According to PBEsol, W₂CSi in P6̄m2 has an elastic constant C13 of 206.8 GPa, an elastic constant C33 of 594.4 GPa, an elastic constant C44 of 238.6 GPa, a Poisson's ratio (Hill average) of 0.252, a longitudinal speed of sound in a polycrystal of 6.281 km/s and a transverse speed of sound in a polycrystal of 3.615 km/s.
At the r²SCAN level, Ca₃NP in Pm3̄m shows a volume of 21 Å³/atom. In experiments on it, the volume is 21.16 Å³/atom (diffraction).
According to PBE, Li₅PS₄Cl₂ in Amm2 has an electron effective mass of 1.24 m_e.
At the PBE+U level, Eu₅Cl₂Br₈ in P4/n shows a formation energy of -2.5 eV/atom.